We ran r2SCAN meta-GGA on Co4Ga3Ge (space group Im-3m) and found that its volume is 11.7 Å³/atom.
When trigonal Zn4MnS5 (space group P3m1) is calculated with r2SCAN meta-GGA, the volume is 19.9 Å³/atom.
When orthorhombic BaMgH4 (space group Cmcm) is calculated with r2SCAN meta-GGA, the volume is 13.5 Å³/atom.
We ran r²SCAN+rVV10 on Li2B2S5 (space group Cmcm) and found that its volume is 19.2 Å³/atom. Measurements on it find a volume of 19.45 Å³/atom (diffraction).
We ran r²SCAN+rVV10 on orthorhombic BaMnGeS4 (space group Fdd2) and found that its volume is 25.7 Å³/atom.
We ran r2SCAN meta-GGA on chalcopyrite copper aluminum selenide and found that its volume is 21.6 Å³/atom. When it is measured, the volume is 21.54 Å³/atom (diffraction).
We ran r2SCAN meta-GGA on orthorhombic LaMg2Pd (space group Cmcm) and found that its volume is 23.8 Å³/atom.
We ran r2SCAN meta-GGA on trigonal Zr9O2N4 (space group P-3c1) and found that its volume is 14.4 Å³/atom.
When orthorhombic strontium lutetium oxide (space group Pnma) is calculated with r2SCAN meta-GGA, the volume is 13.9 Å³/atom.
When triclinic NaB3S5 (space group P1) is calculated with r²SCAN+rVV10, the volume is 18.6 Å³/atom.
We ran r²SCAN+rVV10 on monoclinic Bi2AsS2 (space group C2/m) and found that its volume is 25.7 Å³/atom.
We ran r2SCAN meta-GGA on Li3Rh2Sn3 (space group Pn-3m) and found that its volume is 16.4 Å³/atom.
When hexagonal TiOs3 (space group P63/mmc) (nonmagnetic calculation) is calculated with r2SCAN meta-GGA, the volume is 14.3 Å³/atom.
We ran r2SCAN meta-GGA on orthorhombic BaNiN (space group Pnma) and found that its volume is 19.9 Å³/atom. When it is measured, the volume is 19.89 Å³/atom (diffraction).
When orthorhombic UZr3Tc4 (space group Pmmm) is calculated with r2SCAN meta-GGA, the volume is 17.9 Å³/atom.
We ran r2SCAN meta-GGA on Li2Te (space group P63/mmc) and found that its volume is 21.0 Å³/atom. In the lab, Li2Te (Fm-3m) shows a volume of 22.93 Å³/atom (diffraction).
When cubic Rb2KSbF6 (space group Fm-3m) is calculated with r2SCAN meta-GGA, the volume is 20.6 Å³/atom.
When Y2ScFeGe3 (space group C2/m) is calculated with r2SCAN meta-GGA, the volume is 20.1 Å³/atom.
We ran r2SCAN meta-GGA on ScZr9Al2 (space group P4/mmm) and found that its volume is 21.8 Å³/atom.
When rhombohedral Hf3ZrC2 (space group R-3m) is calculated with r2SCAN meta-GGA, the volume is 16.7 Å³/atom.
We ran r2SCAN meta-GGA on tetragonal PrMn2Si2 (space group I4/mmm) and found that its volume is 18.1 Å³/atom. As measured, it has a volume of 17.05 Å³/atom (diffraction).
When triclinic MnV2TeO7 (space group P-1) is calculated with r²SCAN+U, the volume is 13.1 Å³/atom. In experiments on it, the volume is 13.02 Å³/atom (295 K, diffraction).
We ran r2SCAN meta-GGA on rhombohedral Mn3FeS6 (space group R-3) and found that its volume is 17.7 Å³/atom.
We ran GGA-PBEsol on Chevrel-phase NaMo6Se8 and found that its volume is 20.2 Å³/atom. In the lab, NaMo6Se8 (R-3) shows a volume of 20.66 Å³/atom (300 K, diffraction).